DFT results

We ran DFT (PBEsol) on K4IClBr2 in I-4, No. 82 ((001) in-plane biaxial strain of +1.5%) and found that its lattice parameter a is 7.560 angstrom, its c is 13.74 angstrom, its mass per unit volume is 2.024 g cm⁻³, its mean NN distance is 3.102 angstrom, its shortest Br–neighbor distance in the first coordination shell is 3.149 angstrom and its d_max from Br to its first coordination shell is 3.181 angstrom.
We ran DFT (r2SCAN) on L11 PtPd in R-3m, No. 166 and found that its bulk modulus is 232 GPa.
When awaruite (Ni3Fe) is calculated with DFT (r2SCAN), the magnetization M is 1.32 μB per atom. Experimentally, it has a saturation moment per atom of 1.2 μB (Cu3Au type, ordered, approximate).
We ran PET-OMAD-S (machine-learned potential) on NaCuInGaTe4 in I-4, No. 82 (in the AgCuInGaTe4 lattice) (remark: without LO-TO splitting) and found that its highest Γ-point phonon frequency is 222 cm⁻¹.
We ran rVV10 on elemental chlorine in Cmce, No. 64 (at p = 2 GPa) and found that its lowest q = 0 optical phonon frequency ν_opt (minus sign if imaginary) is 60.20 cm⁻¹.
When MgAuZn2 in I-4m2, No. 119 is calculated with DFT (PBEsol), the ρ0λ averaged over transport directions is 10.80 10⁻¹⁶ Ω m², the in-plane ρ0 × λ (⊥ c) is 10.15 10⁻¹⁶ Ω m², the ρλ along the c-axis is 12.40 10⁻¹⁶ Ω m², the Poisson's ratio (Voigt–Reuss–Hill average) is 0.370, the longitudinal wave velocity of the polycrystalline aggregate is 3.710 km/s and the transverse elastic wave velocity in the polycrystal is 1.687 km/s.
When MgCa2Pt2 in Immm, No. 71 is calculated with DFT (PBEsol), the theoretical electronic band gap is 0.00 eV.
When SnMoS2Se2 in P-6m2, No. 187 is calculated with hybrid DFT (HSE06), the theoretical electronic band gap is 0.48 eV.
When ZnAlSiN3 in P2_1, No. 4 is calculated with PET-MAD-S 1.6 (machine-learned potential), the volume per atom is 10.4 Å³ per atom.
We ran HSE06+BSE on LiNbO3-type magnesium titanium trioxide and found that its ground-state direct-exciton binding energy is 1.036 eV, its photon energy of the first optically allowed exciton resonance is 4.307 eV and its index of refraction at 589 nm (excitons included) is 2.239. As measured, MgTiO3 (geikielite (hexagonal), R-3) has a refractive index of 2.19 (mean index).
We ran r2SCAN+D4 on MgHgZnSe3 in P3m1 (-1% biaxial strain in the (11-20) plane) and found that its volume per atom is 25.6 Å³ per atom.
When Sn2SSe3 in Pm, No. 6 is calculated with r2SCAN+D3(BJ), the mass per unit volume is 5.496 g cm⁻³, the mean NN distance is 2.650 angstrom, the lattice parameter a is 6.173 angstrom, the unit cell dimension b is 3.784 angstrom, the c is 6.549 angstrom and the conventional unit-cell parameter β is 90.04 °.
We ran DFT (r2SCAN) on Cs4Na2PAs in P-6m2, No. 187 and found that its enthalpy of formation is -0.41 eV/atom.
We ran MS-PBEl on Ti2Se in P6_3/mmc, No. 194 and found that its volume per atom is 17.5 Å³ per atom. As measured, Ti2Se (Pnnm) has a volume of 16.46 Å³/atom (diffraction).
We ran SCAN+rVV10 on praseodymium orthochromite in R-3c, No. 167 and found that its volume per atom is 11.4 Å³ per atom. Measurements on PrCrO3 (Pm-3m) find a volume of 11.77 Å³/atom (diffraction).
When InGaN2 in P2/m, No. 10 is calculated with hybrid DFT (HSE06), the enthalpy of formation is 0.17 eV/atom.
When Zr4CO3 in P2/m, No. 10 is calculated with DFT (PBEsol), the enthalpy of formation is -2.22 eV/atom.
We ran HSEsol on CaLa3Fe4C4 in I4mm, No. 107 and found that its volume per atom is 16.5 Å³ per atom.
We ran PET-OMat-S (machine-learned potential) on FeN4 in P-1 (-3% biaxial strain in the (001) plane) and found that its volume per atom is 7.1 Å³ per atom.
When barium metatantalate in Pbam, No. 55 is calculated with DFT (r2SCAN), the volume per atom is 13.9 Å³ per atom.
We ran DFT (PBEsol) on Sr2CaZr3N6 in C2/m, No. 12 and found that its volume per atom is 13.9 Å³ per atom.
We ran DFT (PBEsol) on CaMgSe2 in C2/m, No. 12 and found that its transverse elastic wave velocity in the polycrystal is 1.927 km/s and its θD from elastic constants is 214.4 K.
When Fe3GaAl2 in P4/mmm, No. 123 ((001) in-plane biaxial strain of -3.6%) is calculated with DFT (r2SCAN) (remark: without LO-TO splitting), the highest Γ-point phonon frequency is 375 cm⁻¹.
When NiCu4 in I4/m (-2.4% biaxial strain in the (001) plane) is calculated with DFT (PBEsol), the density of states N(E) averaged over approximately EF ± 0.2 eV is 0.420 states/eV per atom, the strain-induced change in total energy is 7.721 meV per atom and the average in-plane normal stress (+ tensile, − compressive) is -5.223 GPa.
We ran AM05+SOC on CeCuGe in P63/mmc (+0.8% biaxial strain in the (0001) plane) and found that its density of states N(E) averaged over approximately EF ± 0.2 eV is 2.962 states/eV per atom, its maximum spin magnetic moment on a single atom is 0.617 Bohr magnetons and its largest absolute orbital contribution to an atom's magnetic moment is 0.435 Bohr magnetons. Experiment gives unstrained CeCuGe (P63/mmc) an ordered moment of 1.11 μB (for Ce, 1.5 K, neutron powder diffraction).
We ran HSE06+D3(BJ) on 3R-niobium(IV) selenide and found that its density of states N(E) averaged over approximately EF ± 0.2 eV is 0.676 states/eV per atom and its ⟨vF⟩ is 3.356 10⁵ m/s.
We ran DFT (PBEsol) on CdHOF in Pmn2_1, No. 31 and found that its εs is 8.3.
We ran SCAN on Pb3SnSeTe3 in P4/mmm, No. 123 ((001) in-plane biaxial strain of +2%) (remark: doubtful: the gap is so narrow that the bands may be crossed or inverted) and found that its theoretical direct gap Eg,dir is 0.062 eV.
We ran hybrid DFT (HSE06) on Pb3SnO6 in R-3, No. 148 and found that its theoretical electronic band gap is 1.68 eV.
When CsLiHgSe2 in I-4m2, No. 119 is calculated with PET-MAD-S 1.6 (machine-learned potential), the enthalpy of formation is -1.05 eV/atom.
We ran DFT (LDA) on double perovskite Ba2YSbO6 in Fm-3m, No. 225 and found that its volume per atom is 14.3 Å³ per atom.
We ran DFT (PBEsol) on gallium orthoniobate in I-4m2, No. 119 (remark: without LO-TO splitting) and found that its highest Γ-point phonon frequency is 668 cm⁻¹.